{"compound": "HoMn2Al2C", "space_group": "P4/mmm", "method": "r²SCAN", "density [g/cm³]": 6.65, "energy above competing phases [meV/atom]": 111, "states at Fermi level [per eV per atom]": 0.32}
{"compound": "SmRhSn (20-21)", "space_group": "P-62m", "method": "r²SCAN", "surface energy [J/m²]": 1.21}
{"compound": "La3Ni4Si4", "space_group": "Immm", "method": "r²SCAN", "volume [Å³ per atom]": 18.5}
{"compound": "rock-salt NaCl", "observed": "band gap = 8.5 eV", "method": "HSE", "theoretical band gap [eV]": 6.55}
{"compound": "ScTaN2", "space_group": "P6_3/mmc", "method": "the RPA on the bulk modulus (on r2SCAN's orbitals)", "bulk modulus by the RPA [GPa]": 290}
{"compound": "Hf2Fe3Si", "space_group": "P6_3/mmc", "method": "r²SCAN", "largest atomic moment [μB]": 2.09, "magnetisation [T]": 0.61, "size of the spin polarisation at Fermi level [%]": 15, "lead of parallel spins over the best other order [meV per magnetic atom]": 10}
{"compound": "BaCaTe4", "space_group": "I422", "method": "r²SCAN", "formation energy [eV per atom]": -1.28}
{"compound": "CoAlF5 (1 1 0)", "space_group": "Immm", "method": "r²SCAN", "surface energy [J/m²]": 0.62}
{"compound": "CaCoRu2B2", "space_group": "Cmmm", "system": "double counting: fixed, kelvin: 600", "method": "r2SCAN+DMFT at 600 K with a fixed double counting, paramagnetic", "paramagnet's gap by DMFT [eV]": 0.0}
{"compound": "SrBiO3 (1 0 -1)", "space_group": "P2_1/c", "method": "r²SCAN", "surface energy [J/m²]": 0.73}
{"compound": "CaCdZn2Te4", "space_group": "I-42m", "method": "r2SCAN+rVV10", "density [g/cm³]": 4.96, "energy above competing phases [meV/atom]": 141, "cohesive energy [eV/atom]": 2.85}
{"compound": "SrAg2GeS4", "space_group": "Ama2", "method": "r²SCAN", "shear modulus [GPa]": 18, "Young's modulus [GPa]": 48}
{"compound": "LaIr2O6", "space_group": "P-31m", "method": "r²SCAN", "density [g/cm³]": 8.38, "energy above competing phases [meV/atom]": 56, "cohesive energy [eV/atom]": 5.57}
{"compound": "Li2HgGeSe2S2", "space_group": "C2", "method": "r²SCAN", "shear modulus [GPa]": 18, "Young's modulus [GPa]": 46}
{"compound": "CaFeO(AsO4)", "space_group": "P212121", "method": "HSE", "formation energy [eV per atom]": -1.98}
{"compound": "CdCl2 (0001)", "space_group": "R-3m", "method": "r2SCAN+rVV10", "surface energy [J/m²]": 0.11}